Calculated properties

compound; space group; theory; mean atomic volume [Å³/atom]; measured
Hf3P2; Pnma; r²SCAN; 17.9; volume = 17.84 Å³/atom (293 K, diffraction)